DFT results

With AM05, we obtain for ZnAuNi2 (space group I4/mmm, no. 139) (remark: doubtful: the average over energy may be far from the value at the Fermi level itself, and can even change the other way) a density of states within about 0.2 eV of the Fermi level of 0.904 states/eV per atom. Calculations on MnScSi (space group Pnma, no. 62) with MVS yield a magnetic moment of 0.00 μB per atom. With HSE, we obtain for Ruddlesden-Popper Ba2SnO4 (space group I4/mmm) (+2% uniaxial strain along [110]) a lattice constant a of 4.189 Å, a lattice constant c of 13.19 Å, a density of 6.566 g/cm³, a mean distance to the nearest neighbour of 2.227 Å, a shortest distance from Sn to its first shell of neighbours of 2.052 Å and a longest distance from Sn to its first shell of neighbours of 2.095 Å. In the lab, Ba2SnO4 (I4/mmm) shows a density of 6.4 g/cm³ (nanostructure, experimental, nanocrystalline powder, hydrostatic in toluene). In the lab, unstrained Ba2SnO4 (I4/mmm) shows a = 4.141, c = 13.283 Å (powder). With r²SCAN, we obtain for Sr3HfTiMnO9 (space group P3m1) a volume of 12.2 Å³ per atom. With SevenNet-l3i5 (machine-learned potential), we obtain for Sn2Cu4MgSr (space group R-3m, no. 166) a volume of 19.1 Å³ per atom. Calculations on Cu3Lu3SeS5 (space group P31m, no. 157) with r²SCAN yield an electron effective mass of 0.73 electron masses. Calculations on Sn2Ag4MgSr (space group R-3m, no. 166) with GGA-PBEsol yield a formation energy of -0.25 eV per atom. With OFR2, we obtain for RuNi3Cu4 (space group Cmm2) a density of states within about 0.2 eV of the Fermi level of 1.095 states/eV per atom, a spin polarisation near the Fermi level of -33.15 % and a largest spin moment on one atom of 0.381 μB. Calculations on Se (space group C222_1, no. 20) with HSE06+D3(BJ) yield an electron effective mass of 0.71 electron masses. Calculations on C6H7NS3 (space group P2_1/m, no. 11) with HSE06+D3 yield an electron effective mass of 1.76 electron masses. Calculations on PbCrF4 (space group C2/m) with optPBE-vdW yield a hole mass (harmonic mean over directions) of 3.949 m_e and a largest spin moment on one atom of 3.630 μB. Calculations on rhombohedral perovskite CuLaO3 (+1% uniaxial strain parallel to [11-20]) with PBEsol+DMFT yield a largest lasting moment of a d shell in the paramagnet of 0.101 μB, a largest instantaneous moment of a d shell of 0.941 μB and a mass enhancement of the quasiparticles of 1.319.